Task: estimate the DFT-r2SCAN result for orthorhombic GdH₃Ir (Cmcm).
Answer: volume 10 Å^3/atom

Q: What does r²SCAN+U+rVV10 give for orthorhombic Co(H₂PO₂)Cl·H₂O (Pbca)?
A: The volume is 11 Å^3/atom.
Measurements on it find a volume of 11.50 Å³/atom (diffraction).

Q: What does r²SCAN+rVV10 give for trigonal NbS₂Se₄V₂ (P3m1)?
A: The volume is 21 Å^3/atom.

Task: estimate the r²SCAN+rVV10 result for rhombohedral HfSb₂Sr (R3̄m).
Answer: volume 30 Å^3/atom

Task: estimate the r²SCAN+U result for monoclinic AlMo₃O₁₄Sr₆ (C2).
Answer: volume 13 Å^3/atom

Q: What does DFT-r2SCAN give for tetragonal Fe₈Ni (I4/mmm)?
A: The volume is 12 Å^3/atom.

Q: What does DFT-r2SCAN give for CaIr2Zn3 (P6/mmm)?
A: The volume is 17 Å^3/atom.

Q: What does DFT-r2SCAN give for monoclinic AcINa₂O₆ (P2₁/c)?
A: The volume is 14 Å^3/atom.